* YSi2NbO8 (space group I-4m2): MACE-MPA-0+D3(BJ) (machine-learned potential) lowest optical phonon at the zone centre (negative if imaginary) 115.3 cm⁻¹
* tetragonal Pb2MnCdO4 (space group P4/mmm): PBE net moment 0.00 μB/atom
* trigonal InGaS2 (space group P-3m1), +0.75% biaxial strain in the (0001) plane: PBE+D3(BJ) lattice constant a 3.751 Å, lattice constant c 15.80 Å, density 4.289 g/cm³, mean distance to the nearest neighbour 2.449 Å, shortest distance from Ga to its first shell of neighbours 2.394 Å, longest distance from Ga to its first shell of neighbours 2.627 Å
* orthorhombic Na2CuP (space group Cmcm), +2.4% uniaxial strain along [100]: BLYP+D3 hole mass (harmonic mean over directions) 0.629 m_e
* tetragonal CuNi3 (space group I4/mmm), at 6 GPa: BLYP density of states within about 0.2 eV of the Fermi level 1.149 states/eV per atom, mean Fermi velocity 2.256 10⁵ m/s, spin polarisation near the Fermi level -66.17 %, largest spin moment on one atom 0.501 μB
* tetragonal Sr2RuTaO6 (space group P4/mmm): SevenNet-l3i5 (machine-learned potential) (remark: without LO-TO splitting) top optical phonon 740 cm-1
* Hf2Ti3N5 (space group R-3m), -1% uniaxial strain along [0001]: MACE-MPA-0 (machine-learned potential) energy relative to the unstrained cell 1.115 meV/atom, uniaxial stress, positive in tension -3.416 GPa
* PbGePAs (space group R3m), at 4 GPa: PBE0 calculated smallest direct gap 2.056 eV
* trigonal SnGe6Si (space group P3m1): PBE volume 25.0 Å³/atom
* cubic Mg2AuAg (space group Fm-3m), -1.5% biaxial strain in the (111) plane: LDA lattice constant a 6.396 Å, density 8.976 g/cm³, mean distance to the nearest neighbour 2.754 Å, shortest distance from Mg to its first shell of neighbours 2.754 Å, longest distance from Mg to its first shell of neighbours 2.817 Å, strain normal to the (111) plane 0.986 %
* W2MoO9 (space group Cmmm), -1.5% biaxial strain in the (010) plane: HSE06@PBE calculated band gap 1.88 eV
* AuZn2Ga2 (space group Ccc2), -1% biaxial strain in the (010) plane: PBE energy relative to the unstrained cell 1.203 meV/atom
* monoclinic Ta2W3MoC6 (space group Cm): PBEsol density of states within about 0.4 eV of the Fermi level 0.424 states/eV per atom
* orthorhombic ZnSiP2 (space group Pmn21): r2SCAN energy relative to the I-42d order 82.81 meV/atom
* orthorhombic Na2VO3 (space group Cmc21): PBEsol net moment 0.17 μB/atom
* double perovskite MgLa2TiO6: PET-MAD-S 1.6 (machine-learned potential) volume 12.1 Å³/atom; vs lab value: volume = 12.10 Å³/atom (diffraction)